Mn(SO2)2(AsF6)2 (Fdd2): calculated and measured properties

Volume. Calculations give 14.69 Å³/atom with r2SCAN+U. Experiment gives 14.80 Å³/atom (diffraction).